Computed values

Crystal; Symmetry; Theory; Volume [A^3/atom]; experimental value
nickel disilicide; Fm-3m; GGA-PBE; 13.5; volume 13.17 Å³/atom (diffraction)
ordered MgSe0.5Te0.5; R3m; GGA-PBEsol; 29.6; -